First-principles data

SiSn [Pmma, no. 51], (100)-plane biaxial strain: -3.6%
functional: vdW-DF-C09
strain-induced change in total energy: 28.06 meV per atom
mean in-plane normal stress in the tension-positive convention: -4.560 GPa

SiCO$_4$ [C2, no. 5]
functional: PBE0@PBE
theoretical VBM–CBM gap: 7.76 eV

WCoPtNi [Pmmm, no. 47]
functional: GGA-PBEsol
density of states within about 0.2 eV of the Fermi energy: 1.320 states/eV per atom

ZnCu2WO4 [P4/mmm]
functional: rev-vdW-DF2
enthalpy of formation: -0.69 eV per atom

theta-dinickel silicide [P6$_3$/mmc, no. 194], at p = 10 GPa
functional: GGA-PBEsol
volume strain ε$_V$: -3.983 %

Li$_2$H$_2$OSe [Pm, no. 6]
functional: PBE+D3(BJ)
d$_{avg}$ (Se site to first-shell neighbours): 1.496 Å

NbGe$_2$Sb [R3m, no. 160]
functional: DFT-LDA
enthalpy of formation: 0.10 eV per atom

MoWS$_4$ [Cm, no. 8]
functional: r2SCAN+rVV10
theoretical smallest valence-to-conduction band gap at the same k-point: 1.720 eV
experimental value: Mo0.5W0.5S2 (alloy, P63/mmc): smallest direct gap 1.86 eV (300 K, A exciton transition energy, exciton binding not added)

Fe$_3$Co$_4$ [R$\bar{3}$m, no. 166], [11$\bar{2}$0] axis strained uniaxially by +0.8%
functional: MEAM (force field)
strain-induced change in total energy: 0.533 meV per atom
uniaxial normal stress (compression negative): 1.835 GPa

Ag$_3$AuCu$_2$Sn$_2$ [Amm2, no. 38], at p = 5 GPa
functional: GGA-PBEsol
atomic volume: 16.2 Å³/atom

Hf$_2$SSe$_3$, 2D form
functional: HSEsol
conduction band minimum below the vacuum level: 4.90 eV

Pb$_2$CGe [R3m, no. 160]
functional: PET-OMat-S (machine-learned potential)
modulus of rigidity (Hill average): 16.14 GPa
Young's modulus (Voigt–Reuss–Hill average): 43.27 GPa
C$_{11}$: 63.23 GPa
C$_{12}$: 32.79 GPa
C$_{13}$: 36.20 GPa
C$_{33}$: 72.03 GPa

rock salt rubidium bromide, (001)-plane biaxial strain: +2%
functional: PBE+D3(BJ)
conduction-band effective mass: 0.38 m₀

SnGe$_3$O$_8$ [R$\bar{3}$, no. 148]
functional: TPSS
remark: doubtful
directional harmonic mean hole mass ⟨1/m$_h$*⟩⁻¹: 2.666 m₀

Rb$_2$La$_2$Sb$_2$O [Imm2, no. 44]
functional: MACE-MPA-0 (machine-learned potential)
lowest q = 0 optical phonon frequency ν$_{opt}$ (minus sign if imaginary): -82.65 1/cm

PbGe$_9$ [Imm2, no. 44]
functional: GFN1-xTB (tight binding)
density of states within about 0.2 eV of the Fermi energy: 0.046 states/eV per atom
modulus of rigidity (Hill average): 28.21 GPa
Young's modulus (Voigt–Reuss–Hill average): 73.88 GPa

AgNaO [P4/nmm, no. 129]
functional: MACE-MPA-0 (machine-learned potential)
atomic volume: 15.4 Å³/atom
experimental value: AgNaO (I-4m2): volume 17.37 Å³/atom (diffraction)

IrAl$_3$ [R$\bar{3}$m, no. 166], [1$\bar{1}$00] axis strained uniaxially by -0.8%
functional: vdW-DF-cx
atomic volume: 15.3 Å³/atom

SnGeN$_2$ [Ima2, no. 46], biaxially strained by +1.5% in the (001) plane, cell otherwise fixed
functional: SevenNet-l3i5 (machine-learned potential)
strain-induced change in total energy: 4.114 meV per atom
mean in-plane normal stress in the tension-positive convention: 2.901 GPa

titanium carbide (TiC) [P6$_3$/mmc, no. 194]
functional: GGA-PBE
atomic volume: 12.2 Å³/atom
experimental value: TiC (Fm-3m): volume 10.13 Å³/atom (diffraction)

PbZnS$_2$ [R3m, no. 160]
functional: optB88-vdW
theoretical smallest valence-to-conduction band gap at the same k-point: 1.625 eV

TaNbW$_2$ [P2/m, no. 10], (001)-plane biaxial strain: -1%
functional: GGA-PBEsol
atomic volume: 16.3 Å³/atom

SnGe$_3$S$_4$ [Pm, no. 6]
functional: rVV10
remark: doubtful: it includes the strain energy of another functional's geometry
enthalpy of formation: -0.47 eV per atom

Sr$_2$ZrRuO$_6$ [I4/m, no. 87], [100] axis strained uniaxially by +1.2%
functional: rev-vdW-DF2
net spin moment: 0.20 Bohr magnetons per atom